{"compound": "BaAg2SnS4", "space_group": "I222", "system": "+1% biaxial strain in the (001) plane", "method": "r²SCAN", "calculated bandgap [eV]": 0.82, "expt.": "unstrained BaAg2SnS4 (I222): band gap = 1.77 eV (powder, UV-Vis-NIR diffuse reflectance)"}
{"compound": "Br2ILi3", "space_group": "#139", "method": "PBEsol", "hole eff. mass (directional harmonic avg.) [m0]": 0.713}
{"compound": "CO2 (carbon dioxide)", "space_group": "#15", "method": "GLLB-SC", "hole eff. mass (directional harmonic avg.) [m0]": 2.044}
{"compound": "Si2TiW", "space_group": "#25", "method": "PET-MAD-S 1.6 (machine-learned potential)", "remark": "without LO-TO splitting", "top zone-centre optical mode [cm-1]": 421}
{"compound": "Ag3CuCl2Br2", "space_group": "R-3m", "system": "at 4 GPa", "method": "PBE0", "calculated bandgap [eV]": 2.52}
{"compound": "AlAsInP", "space_group": "#25", "method": "PBE", "lattice parameter a [Å]": 4.107, "lattice constant b [Å]": 4.137, "cell length c [Å]": 5.846, "mass density [g/cm3]": 4.140, "mean nearest-neighbor separation [Å]": 2.476, "shortest As nearest-neighbour distance [Å]": 2.485}
{"compound": "MgO (magnesium oxide)", "space_group": "#166", "system": "+0.5% biaxial strain in the (0001) plane", "method": "PET-MAD-S 1.6 (machine-learned potential)", "strain energy [meV/atom]": 0.601, "⟨σ_∥⟩ (tension positive) [GPa]": 2.025}
{"compound": "LaFeO3 (lanthanum ferrite)", "space_group": "#160", "method": "HSE06", "calculated bandgap [eV]": 3.55}
{"compound": "rhombohedral BaTiO3", "space_group": "R3m", "system": "+2% uniaxial strain along [0001]", "method": "PBE", "remark": "doubtful", "signed birefringence (n_ε − n_ω)": -0.158, "expt.": "BaTiO3 (phase not stated): size of the birefringence = 0.061 (single crystal, at 546 nm, melt-grown, ferroelectric phase)"}
{"compound": "NbNF", "space_group": "Cmmm", "method": "PBEsol", "enthalpy of formation [eV atom⁻¹]": -1.51}
{"compound": "V2N (divanadium nitride)", "space_group": "#164", "method": "PBE", "density of electronic states g(E) within roughly 0.2 eV on either side of the Fermi level [states/eV per atom]": 0.579, "mean Fermi velocity ⟨v_F⟩ [10⁵ m/s]": 3.906}
{"compound": "Y2O2Te (yttrium oxytelluride)", "space_group": "#139", "system": "+2% biaxial strain in the (001) plane, other dimensions held", "method": "PBEsol", "lowest zone-center optical phonon frequency (negative if imaginary) [cm-1]": 56.32, "mean clamped-ion dielectric constant": 7.378, "n_avg (long-wavelength limit, mean over directions)": 2.716, "signed birefringence (n_ε − n_ω)": -0.425}
{"compound": "Al3N6Sc2Y", "space_group": "#12", "system": "-2% biaxial strain in the (001) plane", "method": "r²SCAN", "calculated bandgap [eV]": 1.32}
{"compound": "Co2FeNi", "space_group": "#12", "method": "EAM (force field)", "bulk modulus K [GPa]": 167}
{"compound": "AsBiRb6", "space_group": "#123", "method": "PBE+D3", "remark": "doubtful: the gap is so narrow that the bands may be crossed or inverted", "calculated direct gap E_g,dir [eV]": 0.138}
{"compound": "Mg2CdO3", "space_group": "Immm", "system": "+3% biaxial strain in the (001) plane, other dimensions held", "method": "optB88-vdW", "calculated bandgap [eV]": 1.46}
{"compound": "CaF2-type nickel disilicide", "method": "PET-MAD-S 1.6 (machine-learned potential)", "remark": "without LO-TO splitting", "top zone-centre optical mode [cm-1]": 330}
{"compound": "Na3SbS3 (sodium thioantimonite)", "space_group": "#161", "system": "at 4 GPa", "method": "PET-OMat-S (machine-learned potential)", "cell volume per atom [Å^3/atom]": 20.7}
{"compound": "CdZnSe2", "space_group": "P3m1", "system": "-0.5% biaxial strain in the (0001) plane", "method": "PBEsol", "cell volume per atom [Å^3/atom]": 25.1}
{"compound": "Cu2O (cuprous oxide)", "space_group": "#224", "system": "+2% biaxial strain in the (111) plane", "method": "PET-MAD-S 1.6 (machine-learned potential)", "strain energy [meV/atom]": 1.682, "⟨σ_∥⟩ (tension positive) [GPa]": 1.148}
{"compound": "Mo4S5Se3", "space_group": "#156", "system": "-1% biaxial strain in the (0001) plane", "method": "PET-MAD-S 1.6+D3(BJ) (machine-learned potential)", "cell volume per atom [Å^3/atom]": 18.5}
{"compound": "Al10MoW", "space_group": "#149", "system": "-1.5% uniaxial strain along [11-20]", "method": "PBE", "mean transverse normal strain [%]": 0.283}
{"compound": "ClGaTe", "system": "nanosheet", "method": "PBE0@PBE", "conduction band minimum below the vacuum level [eV]": 3.75}
{"compound": "MnS3Sb", "space_group": "#148", "system": "-1.6% biaxial strain in the (0001) plane", "method": "rVV10", "effective mass of electrons [m0]": 0.84}